Simulation summary

Within SevenNet-0 (machine-learned potential), Ta5P6 (No. 193) is found to have a GH of 31.56 GPa, a polycrystalline Young's modulus (Hill) of 87.55 GPa, a C11 of 183.2 GPa, a C12 of 125.6 GPa, a C13 of 114.6 GPa and a C33 of 128.6 GPa.
Mg3NiO4 (Pm-3m) was studied in CHGNet 0.3.0 (machine-learned potential) (remark: not the ground state), where its GH equals 69.18 GPa, its polycrystalline Young's modulus (Hill) equals 177.5 GPa, its C11 equals 213.6 GPa, its C12 equals 97.79 GPa, its C44 equals 77.91 GPa and its Poisson's ratio (Voigt–Reuss–Hill average) equals 0.283.
Within PBE, LaSi2NbO8 (I-4m2) is found to have a GH of 61.78 GPa, a polycrystalline Young's modulus (Hill) of 165.1 GPa, a C11 of 298.6 GPa, a C12 of 46.59 GPa and a C13 of 114.8 GPa.
When TlCl (CsCl type, Pm-3m) is measured, the Poisson's ratio is 0.33 (300 K, Hill average from single-crystal constants, ultrasonic pulse), the longitudinal speed of sound is 2.276 km/s (300 K, Hill average from single-crystal constants, ultrasonic pulse) and the transverse speed of sound is 1.159 km/s (298 K, Hill average from single-crystal constants, ultrasonic pulse). When TlCl (Pm-3m) is measured, the shear modulus is 9.2 GPa and the Young's modulus is 24 GPa. Within rev-vdW-DF2, TlCl (Cmcm) is found to have a GH of 6.57 GPa, a polycrystalline Young's modulus (Hill) of 17.72 GPa, a Poisson's ratio (Voigt–Reuss–Hill average) of 0.349, a polycrystalline longitudinal sound velocity of 2.083 km/s and a polycrystalline transverse sound velocity of 1.004 km/s.
Ti2HfCN2 (No. 156) was studied in SevenNet-l3i5 (machine-learned potential), where its GH equals 142.3 GPa, its polycrystalline Young's modulus (Hill) equals 361.3 GPa, its C11 equals 437.0 GPa, its C12 equals 169.5 GPa, its C13 equals 175.0 GPa and its C33 equals 439.6 GPa.
Measurements on CsCdF3 (Pm-3m) find a shear modulus of 28.04 GPa (cubic perovskite, 298 K, Hill average of single-crystal elastic constants, ultrasonic pulse), a C11 of 107.8 GPa (elastic wave velocities), a C12 of 40.5 GPa (elastic wave velocities), a C44 of 25 GPa (elastic wave velocities) and a Poisson's ratio of 0.307 (perovskite (cubic), 298 K, Hill average from single-crystal constants, ultrasonic pulse). Within SevenNet-0 (machine-learned potential), cubic perovskite cesium cadmium fluoride (No. 221) is found to have a GH of 23.33 GPa, a polycrystalline Young's modulus (Hill) of 61.15 GPa, a C11 of 92.64 GPa, a C12 of 34.29 GPa, a C44 of 20.08 GPa and a Poisson's ratio (Voigt–Reuss–Hill average) of 0.310.
NbMo2 (No. 69) was studied in MACE-MPA-0 (machine-learned potential), where its GH equals 89.01 GPa, its polycrystalline Young's modulus (Hill) equals 241.1 GPa, its Poisson's ratio (Voigt–Reuss–Hill average) equals 0.354, its polycrystalline longitudinal sound velocity equals 6.410 km/s, its polycrystalline transverse sound velocity equals 3.047 km/s and its θD^el equals 401.3 K.
Within PET-OMAD-S (machine-learned potential), ordered Sn0.3Si0.7 (No. 119) is found to have a GH of 29.39 GPa, a polycrystalline Young's modulus (Hill) of 77.24 GPa, a C11 of 113.0 GPa, a C12 of 41.19 GPa, a C13 of 53.87 GPa and a C33 of 99.82 GPa.
Measurements on Co (P63/mmc) find a Young's modulus of 210 GPa (in tension), a longitudinal speed of sound of 5.73 km/s (polycrystal) and a transverse speed of sound of 3.1 km/s (293 K). Measurements on Co (fcc + hcp) find a Poisson's ratio of 0.32 (polycrystal, cast, mixed 33% fcc and 67% hcp). Measurements on Co (hcp, P63/mmc) find a shear modulus of 76.4 GPa. Co (Fd-3m) was studied in MEAM (force field), where its GH equals 88.19 GPa, its polycrystalline Young's modulus (Hill) equals 227.7 GPa, its energy relative to hcp equals 145.4 meV per atom, its Poisson's ratio (Voigt–Reuss–Hill average) equals 0.291, its polycrystalline longitudinal sound velocity equals 5.925 km/s and its polycrystalline transverse sound velocity equals 3.218 km/s.
Ti2TaNbN4 (No. 25) was studied in SevenNet-0 (machine-learned potential), where its GH equals 113.3 GPa, its polycrystalline Young's modulus (Hill) equals 303.1 GPa, its Poisson's ratio (Voigt–Reuss–Hill average) equals 0.338, its polycrystalline longitudinal sound velocity equals 7.327 km/s, its polycrystalline transverse sound velocity equals 3.626 km/s and its θD^el equals 557.8 K.
Ni3WO6 (No. 146) was studied in PET-OMat-S (machine-learned potential), where its GH equals 76.67 GPa, its polycrystalline Young's modulus (Hill) equals 198.7 GPa, its C11 equals 275.3 GPa, its C12 equals 115.8 GPa, its C13 equals 108.4 GPa and its C33 equals 246.7 GPa.
Within PBE, B1 magnesium selenide is found to have a GH of 41.74 GPa, a polycrystalline Young's modulus (Hill) of 102.0 GPa, a total energy per atom referenced to the wurtzite (B4) structure of 19.69 meV per atom, a Poisson's ratio (Voigt–Reuss–Hill average) of 0.222 and a polycrystalline longitudinal sound velocity of 5.330 km/s.
ordered Mg0.5Zn0.5O (No. 156) was studied in rigid-ion Morse (force field), where its GH equals 34.33 GPa, its polycrystalline Young's modulus (Hill) equals 94.85 GPa and its energy difference ΔE with respect to the R3m phase equals -21.87 meV per atom.
In experiments on PbZrO3 (Pm-3m), the C11 is 180 GPa (cubic perovskite, single crystal, paraelectric phase, just above Tc, slightly clamped, Brillouin light scattering) and the C44 is 71.3 GPa (cubic perovskite, single crystal, paraelectric phase, about 151 K above the antiferroelectric transition, Brillouin light scattering). cubic lead zirconate was studied in MACE-MPA-0 (machine-learned potential), where its GH equals 73.65 GPa, its polycrystalline Young's modulus (Hill) equals 191.6 GPa, its C11 equals 296.3 GPa, its C12 equals 92.48 GPa, its C44 equals 59.13 GPa and its Poisson's ratio (Voigt–Reuss–Hill average) equals 0.301.
Within PET-OMAD-S (machine-learned potential), BaCd2Sb2 (P-3m1) is found to have a GH of 13.23 GPa, a polycrystalline Young's modulus (Hill) of 35.72 GPa, a C11 of 72.28 GPa, a C12 of 26.27 GPa, a C13 of 26.78 GPa and a C33 of 55.68 GPa.
Within PET-OMat-S (machine-learned potential), MnFe2PtNi8 (No. 25) is found to have a GH of 93.48 GPa and a polycrystalline Young's modulus (Hill) of 236.7 GPa.
rock-salt yttrium nitride (No. 225) was studied in PBEsol, where its GH equals 128.9 GPa, its polycrystalline Young's modulus (Hill) equals 309.0 GPa, its C11 equals 348.5 GPa, its C12 equals 82.29 GPa, its C44 equals 126.1 GPa and its Poisson's ratio (Voigt–Reuss–Hill average) equals 0.199.
Within PET-OMat-S (machine-learned potential), Co2PtNi (No. 47) is found to have a GH of 94.86 GPa, a polycrystalline Young's modulus (Hill) of 241.8 GPa, a Poisson's ratio (Voigt–Reuss–Hill average) of 0.275, a polycrystalline longitudinal sound velocity of 4.916 km/s, a polycrystalline transverse sound velocity of 2.740 km/s and a θD^el of 394.4 K.
ordered Hg0.5Zn0.5S (No. 156) was studied in MACE-MPA-0+D3(BJ) (machine-learned potential), where its GH equals 20.74 GPa, its polycrystalline Young's modulus (Hill) equals 56.42 GPa, its C11 equals 90.74 GPa, its C12 equals 54.55 GPa, its C13 equals 47.66 GPa and its C33 equals 128.9 GPa.
Experimentally, InSb (F-43m) has a shear modulus of 22.1 GPa (isotropic average of measured elastic constants). Experimentally, InSb (zincblende, F-43m) has a Young's modulus of 61.9 GPa (isotropic polycrystal average). Within PET-OMAD-S (machine-learned potential), wurtzite indium antimonide (No. 186) is found to have a GH of 19.20 GPa, a polycrystalline Young's modulus (Hill) of 50.46 GPa, a C11 of 70.97 GPa, a C12 of 34.06 GPa, a C13 of 28.76 GPa and a C33 of 82.62 GPa.
ordered Sn0.0625Ge0.0625Si0.875 (No. 111) was studied in PET-OMat-S (machine-learned potential), where its GH equals 55.61 GPa, its polycrystalline Young's modulus (Hill) equals 135.6 GPa, its C11 equals 136.0 GPa, its C12 equals 52.66 GPa, its C13 equals 52.58 GPa and its C33 equals 136.9 GPa.
As measured, Sb (R-3m) has a shear modulus of 20 GPa (trigonal), a Young's modulus of 78 GPa (rhombohedral), a C11 of 99.4 GPa (295 K, quoted from Pace et al.), a C12 of 34.5 GPa (single crystal, 295 K), a C13 of 26.1 GPa (trigonal, single crystal, 298 K, adiabatic) and a C33 of 44.5 GPa (single crystal, 298 K). gray antimony (Sb) was studied in PBE, where its GH equals 23.81 GPa, its polycrystalline Young's modulus (Hill) equals 58.03 GPa, its C11 equals 89.22 GPa, its C12 equals 23.23 GPa, its C13 equals 19.83 GPa and its C33 equals 35.78 GPa.
Fe3Co2Ni (P4/mmm) was studied in LDA, where its GH equals 52.19 GPa, its polycrystalline Young's modulus (Hill) equals 146.0 GPa, its C11 equals 256.4 GPa, its C12 equals 247.6 GPa, its C13 equals 226.6 GPa and its C33 equals 255.4 GPa.
Within PBE, MgBa2TeO6 (Fm-3m) is found to have a GH of 70.50 GPa, a polycrystalline Young's modulus (Hill) of 174.9 GPa, a C11 of 177.8 GPa, a C12 of 79.81 GPa and a C44 of 89.99 GPa.
Within rev-vdW-DF2, GeSSe (No. 156) is found to have a GH of 13.64 GPa, a polycrystalline Young's modulus (Hill) of 36.32 GPa, a C11 of 84.94 GPa, a C12 of 50.19 GPa, a C13 of 20.61 GPa and a C33 of 31.19 GPa.
Pt7Cu (No. 225) was studied in EAM (force field), where its GH equals 73.78 GPa, its polycrystalline Young's modulus (Hill) equals 203.5 GPa, its C11 equals 347.1 GPa, its C12 equals 246.6 GPa, its C44 equals 95.41 GPa and its Poisson's ratio (Voigt–Reuss–Hill average) equals 0.379.
CdMnO2 (No. 156) was studied in PET-OMat-S (machine-learned potential), where its GH equals 22.10 GPa, its polycrystalline Young's modulus (Hill) equals 61.67 GPa, its C11 equals 131.9 GPa, its C12 equals 85.48 GPa, its C13 equals 83.95 GPa and its C33 equals 114.4 GPa.
CdZnAsI (No. 156) was studied in PBE+D3(BJ), where its GH equals 11.94 GPa, its polycrystalline Young's modulus (Hill) equals 31.71 GPa, its C11 equals 73.23 GPa, its C12 equals 32.24 GPa and its C13 equals 9.12 GPa.
In experiments on TlBr (Pm-3m), the shear modulus is 8.8 GPa and the Young's modulus is 24 GPa. Within PBE, rock-salt TlBr (Fm-3m) is found to have a GH of 6.48 GPa, a polycrystalline Young's modulus (Hill) of 17.22 GPa, a C11 of 35.83 GPa, a C12 of 7.08 GPa and a C44 of 3.55 GPa.
PdTi3Ge2Si2 (No. 6) was studied in MACE-MPA-0 (machine-learned potential), where its GH equals 33.87 GPa, its polycrystalline Young's modulus (Hill) equals 91.61 GPa, its Poisson's ratio (Voigt–Reuss–Hill average) equals 0.352, its polycrystalline longitudinal sound velocity equals 5.067 km/s, its polycrystalline transverse sound velocity equals 2.418 km/s and its θD^el equals 320.1 K.
Pt3CoAl4 (No. 146) was studied in PET-OMat-S (machine-learned potential), where its GH equals 74.70 GPa, its polycrystalline Young's modulus (Hill) equals 196.2 GPa, its C11 equals 281.0 GPa, its C12 equals 129.9 GPa, its C13 equals 122.1 GPa and its C33 equals 268.3 GPa.
Within MACE-MPA-0 (machine-learned potential), Mg4Ta2Se9 (P-3c1) is found to have a GH of 15.36 GPa, a polycrystalline Young's modulus (Hill) of 41.83 GPa, a C11 of 79.57 GPa, a C12 of 39.27 GPa, a C13 of 32.07 GPa and a C33 of 85.82 GPa.